Simulation summary

At the BEEF-vdW level, InGaV2O8 (P-1) (2 + 2 superlattice) shows an atomic volume of 11.3 Å3/atom.
According to TM, Rh6FeIr (P-6m2) (1 + 1 superlattice) has a net magnetization of 0.55 μ_B/atom.
According to GGA-PBEsol, TaNbGa (I4mm) has a DOS within ~0.4 eV of E_F of 0.826 states/eV per atom.
According to GGA-PBEsol, Zr4C (Pm-3m) has a ΔH_f of -0.28 eV/atom.
According to LDA, HfTiV4Mo2N4 (Pmn21) (2 + 2 superlattice) (remark: doubtful: it includes the strain energy of another functional's geometry) has a ΔH_f of -1.22 eV/atom.
According to HSE, ZnSnAsP (I212121) (1 + 1 superlattice) has a ρ of 5.007 g/cm³, a mean nearest-neighbour distance of 2.454 Å, a cell parameter a of 5.754 Å, a b of 5.780 Å, a c-axis lattice parameter of 11.56 Å and an average nearest-neighbor distance around P (CN = 4) of 2.468 Å.
According to HSE, ZnSiO3 (R3c) has a theoretical bandgap energy of 5.78 eV.
At the GGA-PBEsol level, LaCoGa2Bi (P4/mmm) shows a DOS within ~0.4 eV of E_F of 0.683 states/eV per atom, a G_VRH of 31.44 GPa, an isotropic Young's modulus in the Voigt–Reuss–Hill (VRH) scheme of 82.86 GPa, a stiffness matrix element C11 of 157.8 GPa, a stiffness matrix element C12 of 56.55 GPa and a stiffness matrix element C13 of 33.63 GPa.
According to HSE, rock-salt HfN (Fm-3m) has a DOS within ~0.4 eV of E_F of 0.261 states/eV per atom.
At the WC level, MgMnMo2O8 (P2) (1 + 1 superlattice) shows a theoretical bandgap energy of 0.50 eV.
According to LDA, RuAl2 (Pnma) has a DOS within ~0.4 eV of E_F of 0.390 states/eV per atom.
At the GGA-PBEsol level, ScWFe (Imma) shows a DOS within ~0.4 eV of E_F of 0.871 states/eV per atom, a spin polarisation near the Fermi level of -8.05 % and a maximum local spin moment of 0.590 μ_B.
At the vdW-DF2 level, ZrTiSi4 (Amm2) (1 + 1 superlattice) shows a DOS within ~0.4 eV of E_F of 0.283 states/eV per atom.
At the PBE0@PBE level, a sheet of HfSSe (two layers, turned 180°, Se over S) shows a theoretical bandgap energy of 2.22 eV.
According to HSE, Cr3Ge (P63/mmc) has a DOS within ~0.4 eV of E_F of 0.481 states/eV per atom.
At the LDA level, MnPtS4 (C2/m) shows a R at 589 nm of 44.17 %, an index of refraction at 589 nm of 3.785, a k at 589 nm of 2.055, an index of refraction at 193 nm of 1.829 and a k at 193 nm of 1.304.
At the PET-OMAD-S (machine-learned potential) level, HfZrNb4N2 (P21/m) (2 + 2 superlattice) shows a G_VRH of 56.58 GPa, an isotropic Young's modulus in the Voigt–Reuss–Hill (VRH) scheme of 153.4 GPa, a VRH Poisson's ratio of 0.355, a polycrystalline longitudinal elastic wave velocity v_l of 5.188 km/s, a transverse wave speed c_T in a polycrystalline solid of 2.457 km/s and a Debye temperature from elastic constants of 335.0 K.
According to GGA-PBEsol, V4C2SnGe (P-3m1) (2 + 2 superlattice) has a ΔH_f of -0.51 eV/atom.
At the PET-OMat-S (machine-learned potential) level, ScAlTe2 (P-6m2) (2 + 2 superlattice) shows a ΔH_f of -0.66 eV/atom.
According to r²SCAN, GeS2 (P42/nmc) (remark: doubtful: it includes the strain energy of another functional's geometry) has a ΔH_f of -0.37 eV/atom. In experiments on GeS2 (P21/c), the formation enthalpy is -0.431 eV per atom (at 298 K, by fluorine bomb calorimetry).
According to HISS, HfFeAg4 (F-43m) has a net magnetization of 0.30 μ_B/atom.
According to HSE, TiAlRu (Pmma) (2 + 2 superlattice) has a ΔH_f of -0.57 eV/atom.
According to GGA-PBEsol, Cu3Sn (P63/mmc) has a R at 589 nm of 65.65 %, an index of refraction at 193 nm of 1.214 and a k at 193 nm of 2.140.
According to r²SCAN, Sn3Pb3SeSTe4 (Pm) (1 + 1 superlattice) has an electron effective mass of 0.15 m₀.
According to HSE12, TiMoMgC (P63mc) has a theoretical bandgap energy of 0.00 eV.
At the PET-OMat-S (machine-learned potential) level, Zr2V3W (R-3m) shows a bulk modulus K of 135 GPa.
At the LDA level, antiperovskite Sr3SnO (Pm-3m) shows a ΔH_f of -1.87 eV/atom.
According to HSE, Zr8NiPtAlGa (P422) (1 + 1 superlattice) has a ΔH_f of -0.49 eV/atom.
At the GGA-PBEsol level, VMnCr (Cmme) (2 + 2 superlattice) shows an atomic volume of 11.4 Å3/atom.
At the LDA level, Ni6CuAu (P2/m) (1 + 1 superlattice) shows a net magnetization of 0.38 μ_B/atom.
At the GGA-PBEsol level, Ta6AgAu (P4/mmm) (2 + 2 superlattice) shows an atomic volume of 17.4 Å3/atom.
At the r²SCAN level, Mg2Pd3Au3 (P21/m) (2 + 2 superlattice) shows an atomic volume of 16.3 Å3/atom.